Calculated properties

AuAgPb<sub>4</sub> (space group P4/mmm) by hybrid DFT (HSE06) → volume per atom 28 Å3/atom
rock-salt CaSe (space group Fm-3m) by OFR2 → volume per atom 25 Å3/atom
Hg<sub>5</sub>S<sub>4</sub>Se (space group Imm2) by DFT-PBEsol → K<sub>0</sub> 58 GPa
SrCaMgAs<sub>2</sub> (space group Cmc2<sub>1</sub>) by mBEEF → volume per atom 27 Å3/atom
Mo3S3Se2Te (space group P3m1) by r²SCAN+D3(BJ) (remark: without LO-TO splitting) → highest optical phonon frequency at Γ 454 cm-1
Ti2MoNi (space group Fm-3m), on the lattice of Ti2MoAl by DFT (r2SCAN) → average nearest-neighbour interatomic distance 2.743 Å, ⟨d⟩ from the Ni site to its 8 NNs 2.743 Å
In4AuAs5 (space group Imm2) by DFT (r2SCAN) → density of states within about 0.4 eV of the Fermi energy 0.395 states/eV per atom, frequency of the highest optical mode at Γ in the computed cell 215.8 cm-1
Sc<sub>2</sub>MnAuC (space group P4/mmm), under 2 GPa pressure by DFT (r2SCAN) (remark: not the ground state) → volume per atom 16 Å3/atom
AgHfVO<sub>5</sub> (space group C2/c) by hybrid DFT (HSE06) → volume per atom 14 Å3/atom
Mg<sub>2</sub>Au<sub>3</sub>Sb (space group P-3m1) by DFT (LDA) → density of states within about 0.2 eV of the Fermi energy 0.291 states/eV per atom
Be2SSe (space group I-42d) by DFT (LDA) → C<sub>13</sub> 63.33 GPa, C<sub>33</sub> 152.2 GPa, C<sub>44</sub> 77.97 GPa, VRH Poisson's ratio 0.226, polycrystalline longitudinal sound velocity 7.043 km s⁻¹, v<sub>t</sub> (polycrystal) 4.190 km s⁻¹
beta-CuI (space group P-3m1) by PBEsol+D3(BJ) → volume per atom 24 Å3/atom; vs experiment: CuI (F-43m): volume = 27.74 Å³/atom (diffraction)
NaRhTe2 (space group R3m) by hybrid DFT (HSE06) → theoretical bandgap 0.6 eV
CoInSi (space group P2<sub>1</sub>/m) by HISS (remark: without LO-TO splitting) → highest optical phonon frequency at Γ 422 cm-1
Ti6RhNi (space group Pm-3) by DFT-PBEsol → volume per atom 15 Å3/atom
Nb2CuCS2 (space group P3m1) by DFT-PBEsol → ΔH<sub>f</sub> -0.8 eV per atom